[DFT-HSE06] Au4Ti (space group #139) (remark: doubtful: it relaxed to a cell whose proportions differ from the given one's by over 8%): volume per atom = 19 Å³ per atom
[DFT-PBEsol] ZnMgSe2 (space group #160), -1.2% biaxial strain in the (0001) plane: volume per atom = 24 Å³ per atom
[DFT-PBEsol] PbRbI3 (space group #62): volume per atom = 42 Å³ per atom
[DFT-PBEsol] In4As3Sb (space group #160): volume per atom = 30 Å³ per atom
[DFT-r2SCAN] ZnOsCs2C6N6 (space group #225): volume per atom = 19 Å³ per atom
[DFT-r2SCAN] Ga2InB2P5 (space group #160): volume per atom = 18 Å³ per atom
[DFT-PBEsol] Hg4MgSTe4 (space group #119), +1.5% biaxial strain in the (001) plane: volume per atom = 33 Å³ per atom
[DFT-r2SCAN] MoZrN2 (space group #59): volume per atom = 11 Å³ per atom
[DFT-PBEsol] TaNb2Co2Mo (space group Cmmm): volume per atom = 15 Å³ per atom
[r²SCAN+D3(BJ)-ATM] TiLi2N2 (space group #164): volume per atom = 9 Å³ per atom
[DFT-PBEsol] AlInP2 (space group #115), +2% biaxial strain in the (001) plane: volume per atom = 23 Å³ per atom
[DFT-PBEsol] InPS4 (space group #82): volume per atom = 24 Å³ per atom [expt.: volume = 23.87 Å³/atom (diffraction)]
[DFT (LDA)] Mg3BN3 (space group #123): volume per atom = 11 Å³ per atom [expt.: Mg3BN3 (P63/mmc): volume = 12.46 Å³/atom (diffraction)]
[rMS-RPBEl] ZnNbTi2 (space group #225): volume per atom = 16 Å³ per atom
[DFT-PBEsol] Rb2SBr4I2 (space group #12): volume per atom = 33 Å³ per atom
[rMS-RPBEl] Al4AsSb3 (space group Pmm2): volume per atom = 28 Å³ per atom
[Stillinger-Weber (force field)] Hg3SSe2 (space group #156), -1.6% uniaxial strain along [11-20]: volume per atom = 27 Å³ per atom
[PET-OMAD-S (machine-learned potential)] Zn3HgTe2S2 (space group #8): volume per atom = 25 Å³ per atom
[DFT (LDA)] GaTa (space group #11): volume per atom = 16 Å³ per atom
[DFT-r2SCAN] ZnBeS2 (space group #156), -2% uniaxial strain along [1-100]: volume per atom = 17 Å³ per atom
[GFN1-xTB (tight binding)] W4HfSe10 (space group #164): volume per atom = 19 Å³ per atom
[mBEEF] Zr2O (space group P-3m1): volume per atom = 16 Å³ per atom
[r²SCAN+SOC] Al2GaInN4 (space group #25): volume per atom = 12 Å³ per atom
[MACE-MPA-0 (machine-learned potential)] AlPt2TiCa (space group #119): volume per atom = 19 Å³ per atom